{"compound": "sodium periodate", "space_group": "Pnc2", "method": "r2SCAN", "cell volume per atom [Å³ per atom]": 13, "experimental value": "NaIO4 (I41/a): volume = 14.18 Å³/atom (diffraction)"}
{"compound": "Li2InGaTe4", "space_group": "I-4", "method": "r2SCAN+rVV10", "formation energy [eV atom⁻¹]": -0.7}
{"compound": "YbCr(BO3)2", "space_group": "R-3", "method": "r2SCAN+U", "cell volume per atom [Å³ per atom]": 10}
{"compound": "Mn2Ir4ZnGa", "space_group": "P4/mmm", "method": "r2SCAN", "stabilisation energy of non-collinear magnetic order with respect to the lowest-energy collinear order [meV per magnetic atom]": 0.0, "energy gain of noncollinear order at fixed geometry [meV per magnetic atom]": 0.0, "energy gain of noncoplanar order over the lowest coplanar or collinear state [meV per magnetic atom]": 0.0, "energy gain of the lowest magnetic state found (collinear or noncollinear) over the trial's own order [meV per magnetic atom]": 0.0, "resultant moment per magnetic site with spin orientations relaxed [Bohr magnetons]": 0.00, "magnetisation μ₀M with spins free to rotate [T]": 0.00}